Calculated properties

ordered Ta0.75Nb0.25C (Cmmm, no. 65), neutral vacant Ta site (Va_{Ta}) (site 1 of 2), supercell size: 32 atoms, reference: pure elements; GGA-PBEsol; ΔEf 4.61 eV
CaF2-type CoSi2, (1 1 1) surface, 18.6 Å thick; LDA (VWN); theoretical energy gap 0.00 eV
TiO2 (Pnma, no. 62), vanadium dopant on a Ti site, site fraction 1/8; GGA-PBE; substitution energy 2.24 eV
SiGe (Cm); PW91; atomic volume 22.1 Å3/atom
HfZr3 (P63/mmc); GGA-PBE; D(E) averaged from about 0.2 eV below to about 0.2 eV above EF 0.896 states/eV per atom
BiSbSe2Te, sheet; r2SCAN+D3(BJ)-ATM; CBM depth below vacuum 4.75 eV
Rb2PtC2 (P-3m1, no. 164); PET-OMat-S+D3(BJ) (machine-learned potential); atomic volume 26.0 Å3/atom [experiment: volume = 26.08 Å³/atom (diffraction)]
MgHgZnTe3 (Imm2), (100) surface, 8.9 Å film; GGA-PBE (remark: doubtful: it includes the strain energy of another functional's geometry); E_surf 0.20 J m⁻²